DFT results

| crystal | space group | theory | result | expt. |
|---|---|---|---|---|
| Cs2Sc4O7 | P21/c | r²SCAN+rVV10 | net spin moment 0.0 μ_B/atom | - |
| OsC2O2I2 | P-1 | r²SCAN+rVV10 | average volume per atom 23 Å^3/atom | - |
| triclinic SnGdI$_8$O$_{23}$F | P1, no. 1 | r²SCAN+rVV10 | E$_{form}$ -0.8 eV per atom | - |
| orthorhombic NiSi (nickel monosilicide) | Immm, no. 71 | r²SCAN | average volume per atom 12 Å^3/atom | NiSi (Pnma): volume = 12.09 Å³/atom (diffraction) |
| Sr8O7(O2) | P4/mmm | r²SCAN | modulus of rigidity 56 GPa; Young modulus 139 GPa | - |
| tetragonal Zn$_3$AuCu$_{10}$Pd$_2$Sb$_2$ | I4/mmm, no. 139 | r²SCAN | E$_{form}$ -0.1 eV per atom | - |
| trigonal Sr$_3$Al$_2$O$_9$B$_2$ | P-3m1, no. 164 | r²SCAN | calculated band gap 3.8 eV | - |
| orthorhombic InNaGeO$_4$ | Pnma, no. 62 | HSE | calculated band gap 4.1 eV | - |
| orthorhombic KMnO5P | Pna21 | r²SCAN+U | calculated band gap 1.6 eV | - |
| orthorhombic MoCoTeO$_6$ | P2$_1$2$_1$2, no. 18 | r²SCAN+U+rVV10 | exfoliation energy normalised by in-plane area 34.2 meV/Å^2; non-dispersion part of the exfoliation energy 14.9 meV/Å^2 | - |
| Li2SiS3 | Cmc21 | HSE | calculated minimum vertical gap between the valence and conduction bands 4.35 eV | - |
| 2H-CuAlO2 | P63/mmc | r²SCAN | crystallographic density D$_x$ 5.14 g cm⁻³; formation energy ΔE$_{cp}$ relative to the most competing phases -27 meV atom⁻¹; cohesive energy (E$_{coh}$) 5.58 eV per atom | CuAlO2 (rhombohedral, R-3m): density = 5.104 g/cm³ (X-ray) |